DFT results

PET-OMat-S (machine-learned potential) gives Ag2ZnCl4 in I-42m a formation energy of -0.9 eV per atom. As measured, unstrained Rb2SnCl6 (Fm-3m) has an optical gap of 4.42 eV (powder, diffuse reflectance). HSE06 gives vacancy-ordered double perovskite Rb2SnCl6 in Fm-3m (+1% uniaxial strain along [001]) a theoretical band gap of 3.9 eV. mBJ gives VInBiF6 in P3 a magnetic moment of 0.3 μB per atom. When unstrained Zr2Al (phase not stated) is measured, the resistivity is 80 μΩ cm (293 K). PBEsol predicts that Zr2Al in I4/mcm (on the lattice of Zr2Si) has a resistivity from phonons at 300 K (in the basal plane) of 46.85 μΩ cm, a resistivity from phonons at 300 K (along c) of 30.45 μΩ cm, an electron-phonon coupling constant λ of 0.564 and an electrons' mean free path at 300 K of 3.144 nm. HSE06 gives Cs2NaLuF6 in Fm-3m a density of 5.142 g/cm³, a mean distance to the nearest neighbour of 2.382 Å, a lattice constant a of 9.071 Å and a mean distance from Cs to its 8 nearest neighbours of 3.209 Å. LDA predicts that Be4CdTe5 in I-4m2 has an electron effective mass of 0.37 electron masses. r²SCAN gives the rubidium indium hydride Rb3InH6 in Fm-3m (on the lattice of Rb3RhH6) a lowest optical phonon at the zone centre (negative if imaginary) of -298.3 cm⁻¹, a mean electronic relative permittivity of 3.352, a long-wavelength refractive index (mean over directions) of 1.831 and a birefringence (extraordinary less ordinary index) of 0.000. r2SCAN+D3(BJ)-ATM predicts that Ag2GeTeO6 in R3 has a theoretical band gap of 0.8 eV. MACE-MPA-0 (machine-learned potential) gives Ga2STe2 in I41md a formation energy of -0.4 eV per atom. r²SCAN predicts that C11b Cr2Al in I4/mmm (-0.8% biaxial strain in the (110) plane) has a density of states within about 0.2 eV of the Fermi level of 0.782 states/eV per atom, a mean Fermi velocity of 2.990 10⁵ m/s, an energy relative to the unstrained cell of 2.032 meV/atom and a mean in-plane stress, positive in tension of -3.264 GPa. vdW-DF-C09 gives MgHgO2 in R-3m (+1.2% uniaxial strain along [0001]) an energy relative to the unstrained cell of 2.186 meV/atom and a uniaxial stress, positive in tension of 4.374 GPa. LDA predicts that intermetallic NbCu3 in I4/mmm has a density of states within about 0.2 eV of the Fermi level of 0.356 states/eV per atom, a mean Fermi velocity of 4.121 10⁵ m/s, a shear modulus (Hill average) of 57.33 GPa, a Young's modulus (Hill average) of 157.1 GPa, a Poisson's ratio (Hill average) of 0.370 and a longitudinal speed of sound in a polycrystal of 5.435 km/s.